Calculated properties

| Compound | Symmetry | System | Theory | Remark | Result | expt. |
|---|---|---|---|---|---|---|
| α-UH2O4 | - | Pu_U, 1-in-8 replacement | DD-RSH-CAM | doubtful | calculated largest energy gap near the Fermi level 5.189 eV | - |
| MgZrZn2 | Fm-3m | (110) surface, 6.9 Å thick film | HSE | doubtful: it includes the strain energy of another functional's geometry | surface energy σ 1.3 J/m² | - |
| BaMgGa | P4/nmm | - | r²SCAN | - | unit-cell parameter a 4.773 angstrom; unit cell dimension c 8.043 angstrom | - |
| GaAl3P4 | Pmm2 | Al_Ga^0, -0.75% biaxial strain in the (100) plane (cubic {110}), 32-atom supercell | GGA-PBEsol | - | mean radial shift ⟨Δr⟩ of the defect's first neighbours (negative if inward) 0.005 angstrom; maximum host-atom displacement 0.006 angstrom | - |
| Co2Pt2Cu | Imm2 | (110) surface, 8.5 Å film | HISS | doubtful: the run may have ended in a false, metastable or unconverged electronic or spin state | density of states N(E) averaged over approximately EF ± 0.2 eV 0.243 states/eV per atom; spin polarisation of the electronic states near the Fermi level 8.63 %; maximum site-projected spin moment 2.428 Bohr magnetons | - |
| Cd2Mg3ZnO6 | Cm | - | SCAN+rVV10 | - | directional harmonic mean hole mass ⟨1/mh*⟩⁻¹ 1.000 m0 | - |
| Sr3Ag8In3 | C2/m | - | HSE03 | - | density of states N(E) averaged over approximately EF ± 0.4 eV 0.411 states/eV per atom | - |
| Hf3Fe2In | P4/mmm | neutral Hf interstitial, 24-atom cell, from the pure elements | GGA-PBEsol | - | defect formation enthalpy ΔHf 6.5 eV | - |
| CaMg8Al4 | C2/m | Mg_i^0, 26-atom cell, chemical potentials of the pure elements | SevenNet-l3i5 (machine-learned potential) | - | defect formation enthalpy ΔHf 1.6 eV | - |
| NbWRu2O8 | Pmmm | - | r²SCAN | - | density of states N(E) averaged over approximately EF ± 0.4 eV 0.559 states/eV per atom | - |
| SrPdTe | I4_1md | - | HSE | - | calculated lowest direct bandgap 0.970 eV; directional harmonic mean hole mass ⟨1/mh*⟩⁻¹ 0.402 m0 | - |
| L12 AuCu3 | - | As_Cu, 1-in-24 replacement | vdW-DF3-opt2 | doubtful: it includes the strain energy of another functional's geometry | ΔE_sub 0.8 eV | - |
| In4Al2N3P3 | Cm | V_In^0 (next to 3 N and 1 P), 36-atom simulation cell | r²SCAN | - | density of states N(E) averaged over approximately EF ± 0.4 eV 0.246 states/eV per atom | - |
| MnNi3 | I4/mmm | - | GGA-PBEsol | - | density of states N(E) averaged over approximately EF ± 0.2 eV 1.318 states/eV per atom; spin polarisation of the electronic states near the Fermi level 11.72 %; maximum site-projected spin moment 2.957 Bohr magnetons | MnNi3 (Cu3Au type, ordered, Pm-3m): ordered moment = 3.18 μB (for Mn, 298 K, neutron diffraction) |
| SrGaAlSe4 | P4/nbm | (101) surface, 12.0 Å thick film | PBEsol+D3 | doubtful: it includes the strain energy of another functional's geometry | surface energy σ 0.8 J/m² | - |
| thallium tin trichloride | R3c | V_Tl^0, 30-atom simulation cell | GGA-PBEsol | - | mean radial shift ⟨Δr⟩ of the defect's first neighbours (negative if inward) 0.396 angstrom; maximum host-atom displacement 0.618 angstrom | - |
| LiLaAg2P2 | P-3m1 | - | HSE | - | calculated energy band gap 0.4 eV | - |
| LuB2C | Pbam | - | r²SCAN | - | unit-cell parameter a 6.667 angstrom; unit-cell parameter b 6.768 angstrom; unit cell dimension c 3.576 angstrom; density ρ 8.587 g/cm³; avg. NN distance rNN 1.827 angstrom; shortest interatomic distance 1.593 angstrom | a = 6.743 Å (single-crystal and powder X-ray diffraction, on the paper's own axes) |
| Pd7BiAs2 | Fmmm | Au substituting for Pd (4-fold site), 1 in 21 | r²SCAN | - | density of states N(E) averaged over approximately EF ± 0.4 eV 0.455 states/eV per atom | - |
| La2PdCuO6 | - | slab cut parallel to the (11-20) plane, approximately 8 Å thick, with Se on the outermost O sites | PBEsol+U | doubtful: a missing or small moment may come from starting with too little spin, or none | E_vac − EF 6.3 eV | - |
| MoRu2 | - | slab cut parallel to the (0001) plane, approximately 13 Å thick, with Fe on the outermost Ru sites | HSE12s | - | density of states N(E) averaged over approximately EF ± 0.2 eV 0.586 states/eV per atom; spin polarisation of the electronic states near the Fermi level -4.83 %; maximum site-projected spin moment 3.493 Bohr magnetons | - |
| Ni2AuCu8 | - | slab cut parallel to the (001) plane, ≈11-Å-thick layer, indices in the ordered crystal's lattice basis | OFR2 | - | E_vac − EF 4.4 eV | - |
| Cu2SiTe4 | I-42m | I_Te, dopant: I, 12.5% | r²SCAN | - | unit-cell parameter a 5.968 angstrom; unit cell dimension c 11.16 angstrom; mean dopant–neighbour distance over the 3 closest atoms 2.661 angstrom; ΔV/V (per-atom volumes) 2.426 % | - |
| CrPt4 | I4/m | - | r²SCAN | - | net magnetization 0.6 Bohr magnetons per atom | - |
| Ti4CuZn | P4/mmm | - | optPBE-vdW | - | density of states N(E) averaged over approximately EF ± 0.2 eV 0.942 states/eV per atom | - |
| AgMnBr3 | C2/m | Mn_Ag^0, 30-atom cell, chemical potentials of the pure elements | rev-vdW-DF2 | doubtful: it includes the strain energy of another functional's geometry | defect formation enthalpy ΔHf 0.9 eV | - |
| ZrRhCuSi2 | I-4m2 | (100) surface, 7.5 Å thick film | HSE | - | density of states N(E) averaged over approximately EF ± 0.2 eV 0.514 states/eV per atom | - |
| cinnabar-phase cadmium telluride | - | Rh_Cd, 1-in-12 replacement | DFT-LDA | - | ΔE_sub 1.1 eV | - |
| CoCu4NiAl6 | P2/m | - | GGA-PBEsol | - | average volume per atom 12 Å³/atom | - |
| rhombohedral BiFeO3 | R3c | Te substituting for Fe, 1 in 8 | r²SCAN | - | unit-cell parameter a 5.680 angstrom; unit cell dimension c 13.83 angstrom; mean dopant–neighbour distance over the 6 closest atoms 2.148 angstrom; ΔV/V (per-atom volumes) 3.464 % | - |
| Hf4CuZn3 | P4/mmm | (110) surface, 4.6 Å film | PET-OMAD-S (machine-learned potential) | - | surface energy σ 1.9 J/m² | - |
| Hf2ZrNbS8 | Pm | S_i^0, 24-atom simulation cell | r2SCAN+D3(BJ) | - | maximum host-atom displacement 1.024 angstrom | - |